Simulation summary

| Crystal | Space group | System | Functional | Remark | Result | experimental value |
|---|---|---|---|---|---|---|
| AlSb | F-43m | - | WC | - | volume 29 Å³ per atom | volume = 28.86 Å³/atom (diffraction) |
| rhombohedral germanium monoselenide | - | biaxially strained by +2% in the (0001) plane | PET-MAD-S 1.6 (machine-learned potential) | doubtful: it relaxed to a cell whose proportions differ from the given one's by over 8% | lowest optical phonon at the zone centre (negative if imaginary) 107.2 cm⁻¹ | - |
| ScTaO₄ (scandium tantalate) | Cmc2₁ | - | DFT-PBE | - | formation energy -3.1 eV per atom | - |
| Al₅P₄As | I4̄ | - | TPSS | - | volume 21 Å³ per atom | - |
| W₃TaS₈ | Cm | biaxially strained by +1% in the (100) plane | DFT (LDA) | doubtful | density of states within about 0.4 eV of the Fermi level 0.215 states/eV per atom | - |
| SnGe₃S₄ | C2/m | - | DFT-r2SCAN | - | volume 21 Å³ per atom | - |
| Zr₂HfS₅Se | P3m1 | - | HSE06@PBE | - | calculated smallest direct gap 2.076 eV | - |
| anti-Ruddlesden-Popper Sr₄Sb₂O | I4/mmm | - | MACE-MPA-0 (machine-learned potential) | - | bulk modulus 41 GPa | - |
| Al₃Rh | Pm3̄m | - | MACE-MPA-0 (machine-learned potential) | - | lowest optical phonon at the zone centre (negative if imaginary) 129.2 cm⁻¹ | - |
| CdZnO2 | P-6m2 | - | revPBE | doubtful | density of states within about 0.2 eV of the Fermi level 0.016 states/eV per atom | - |
| PdIrMn₆ | P6̄m2 | - | SevenNet-l3i5 (machine-learned potential) | - | volume 12 Å³ per atom | - |
| Se | P21/c | - | rev-vdW-DF2 | - | volume 29 Å³ per atom | volume = 28.47 Å³/atom (173 K, diffraction) |
| YNbO₄ (yttrium niobate) | P4̄2₁m | - | DFT-PBEsol | - | formation energy -3.2 eV per atom | - |
| SiGe | Cm | - | DFT-PBEsol | - | volume 21 Å³ per atom | - |
| Al₅Cu₃AuAg | Cm | biaxially strained by -2% in the (100) plane | PET-OMat-S (machine-learned potential) | - | volume 15 Å³ per atom | - |
| NbTa₂N₃ | Cm | biaxially strained by -2.4% in the (001) plane | DFT-PBE | - | volume 11 Å³ per atom | - |